Au2Sb in P63/mmc / PBEsol / V/N 21.3 Å^3/atom
(110)-oriented VMnAl2 surface in F-43m, thickness t = 4.1 Å / PBEsol / magnetic moment 0.40 μB/atom
YNi4InAl2 in C2/m / r2SCAN / density of electronic states g(E) within roughly 0.4 eV on either side of the Fermi level 0.603 states/eV per atom
MgHg4STe4 in Imm2, neutral S vacancy, 50-atom host supercell, chemical potentials taken from the elemental phases / PET-OMat-S (machine-learned potential) / energy of formation 1.34 eV
MnAuO3 in P2_1/m / r2SCAN+rVV10 (remark: not the ground state) / magnetic moment 0.80 μB/atom
Ta3Nb3Co7 in R3m, W-on-Ta substitution (16-fold site), substitution level 1/12 / r2SCAN / density of electronic states g(E) within roughly 0.4 eV on either side of the Fermi level 1.138 states/eV per atom
MnBiVO5 in P1, Ag-on-Mn substitution, substitution level 1/4 / PBEsol (remark: doubtful) / calculated largest Eg near the Fermi energy 0.460 eV [lab value: undoped MnBiVO5 (P-1): band gap 1.8 eV (powder, diffuse reflectance)]
Bi2Te2S in C2/m / HSE06+D3 / lattice parameter a 7.342 Å / b-axis length 4.239 Å / c lattice constant 10.41 Å / ρ_calc 7.436 g cm⁻³ / mean nearest-neighbour distance 3.005 Å / Te–neighbour distance averaged over the 3 closest atoms 3.016 Å [lab value: Bi2Te2S (tetradymite, R-3m): density 7.55 g/cm³]